Simulation summary

compound & space group & system & theory & remark & result & measured \\
\hline
MnHfO3 & R3c & - & PBE & - & theoretical smallest valence-to-conduction band gap at the same k-point 2.210 eV & - \\
ordered AlAs$_{0.5}$Sb$_{0.5}$ & P3m1 & - & PW91 & - & theoretical smallest valence-to-conduction band gap at the same k-point 0.366 eV & - \\
PbZnSe$_{2}$ & R3m & - & PBEsol & - & average electron effective mass 0.43 m_0 & - \\
beryllium aluminate (BeAl$_{2}$O$_{4}$) & Pnma & +1.12% shear, axes [001] and [100] & SevenNet-0 (machine-learned potential) & - & elastic strain energy 0.413 meV per atom; shearing stress 1.409 GPa & - \\
ordered Sn$_{0.0625}$Ge$_{0.3125}$Si$_{0.625}$ & P1 & - & PBEsol & - & theoretical smallest valence-to-conduction band gap at the same k-point 0.426 eV & - \\
spinel ZnSc$_{2}$O$_{4}$ & - & - & PBEsol & - & theoretical smallest valence-to-conduction band gap at the same k-point 2.959 eV & - \\
HfTiNbN$_{3}$ & P-3m1 & P-3m1-type order, 0% pairs of dissimilar atoms & r2SCAN & - & density ρ 9.414 g/cm^3; average nearest-neighbor distance 2.179 angstrom; lattice constant a 3.112 angstrom; cell length c 15.19 angstrom & - \\
hexagonal lithium phosphide & P6$_{3}$/mmc & - & vdW-DF2 & without LO-TO splitting & top zone-centre optical mode 466 cm-1 & - \\
WCrS$_{6}$ & P4/mmm & - & PBEsol & - & density ρ 3.769 g/cm^3; average nearest-neighbor distance 2.260 angstrom; lattice constant a 4.561 angstrom; cell length c 9.067 angstrom; mean S-site bond distance (CN = 2) 2.276 angstrom & - \\
VMoGeSi3 & Amm2 & - & WC & - & volume 13.4 Å³ per atom & - \\
ordered W$_{0.5}$Mo$_{0.5}$Se$_{2}$ & - & atomically thin sheet, +2% in-plane biaxial strain & GLLB-SC & - & hole eff. mass (directional harmonic avg.) 0.466 m_0 & - \\
YBaCuRuO5 & P4mm & +0.8% biaxial strain in the (001) plane & PBEsol & - & lattice constant a 3.932 angstrom; cell length c 7.395 angstrom; density ρ 6.839 g/cm^3; average nearest-neighbor distance 2.104 angstrom; min. Y–1NN distance 2.347 angstrom; longest Y bond length in the first coordination shell 2.483 angstrom & - \\
antimony trisulfide (Sb$_{2}$S$_{3}$) & - & atomically thin sheet & HSE06@PBE & - & theoretical smallest valence-to-conduction band gap at the same k-point 1.965 eV & - \\
ZrTi5 & P-6m2 & at 10 GPa & PBEsol & - & theoretical E$_{gap}$ 0.00 eV & - \\
CdMnCl4 & - & sheet, -1% uniaxial strain in its plane, at right angles to a shortest lattice vector & PBEsol & - & magnetic moment 0.83 Bohr magnetons per atom & - \\
W$_{5}$Mo$_{2}$ & Fmmm & - & PET-OMat-S (machine-learned potential) & - & volume 16.1 Å³ per atom & - \\
YGaAlN$_{3}$ & Cm & [100] axis strained uniaxially by +3% & PBE & doubtful & hole eff. mass (directional harmonic avg.) 1.978 m_0 & - \\
WSn$_{3}$S$_{8}$ & Imm2 & - & LDA & doubtful: it includes the strain energy of another functional's geometry & E$_{f}$ -0.41 eV per atom & - \\
germanium selenide (GeSe) & - & atomically thin sheet & r2SCAN+rVV10 & - & EA 3.38 eV & - \\
Ba$_{2}$TaRuO$_{6}$ & P4/mmm & - & MACE-MPA-0 (machine-learned potential) & - & volume 14.0 Å³ per atom & - \\
Ga$_{6}$P$_{5}$As & P3m1 & biaxial ε$_{∥}$ = -1%, (0001) plane & PBE+D3 & - & elastic strain energy 2.610 meV per atom; average in-plane stress (tensile positive) -1.933 GPa & - \\
ScAlO3 & Cm & - & SevenNet-l3i5 (machine-learned potential) & - & min. optical phonon freq. at Γ (imag. as negative) 43.92 cm-1 & - \\
ZrNbSi2 & Pmmm & - & PBE & - & electronic DOS in a window of about ±0.2 eV centered on the Fermi energy 0.563 states/eV per atom; mean magnitude of the group velocity on the Fermi surface 5.219 10⁵ m/s & - \\
ScGaSi$_{2}$O$_{7}$ & C2 & - & PBE0 & - & theoretical E$_{gap}$ 6.84 eV & - \\
ordered Cd$_{0.875}$Hg$_{0.125}$Te & Cm & - & SevenNet-0 (machine-learned potential) & - & min. optical phonon freq. at Γ (imag. as negative) 26.07 cm-1 & - \\
GeSi$_{2}$N$_{4}$ & P2$_{1}$/m & [001] axis strained uniaxially by +2.4% & PET-OMAD-S (machine-learned potential) & - & elastic strain energy 5.462 meV per atom; uniaxial stress σ (positive in tension) 6.700 GPa & - \\
cotunnite-type SnCl2 & Pnma & +3% biaxial strain in the (100) plane & rev-vdW-DF2 & doubtful & average electron effective mass 1.19 m_0 & - \\
spinel ZnIn2O4 & Fd-3m & -1% biaxial strain in the (001) plane & MACE-MPA-0 (machine-learned potential) & - & elastic strain energy 1.529 meV per atom; average in-plane stress (tensile positive) -1.863 GPa & - \\
ZrRh & Pm-3m & - & optB88-vdW & - & volume 17.8 Å³ per atom & volume 17.89 Å³/atom (diffraction) \\
AuAg9InSn & P4mm & +2% uniaxial strain along [001] & r2SCAN & - & theoretical E$_{gap}$ 0.00 eV & - \\
EuSiN2 & P3m1 & - & PBE & - & mean magnitude of the group velocity on the Fermi surface 1.263 10⁵ m/s; maximum spin magnetic moment on a single atom 6.513 Bohr magnetons & - \\
ordered Ta$_{0.5}$Nb$_{0.5}$P & C2 & biaxial ε$_{∥}$ = +1%, (010) plane & PBE & - & lattice constant a 4.775 angstrom; lattice constant b 11.31 angstrom; cell length c 7.545 angstrom; density ρ 8.650 g/cm^3; average nearest-neighbor distance 2.542 angstrom; min. Nb–1NN distance 2.541 angstrom & - \\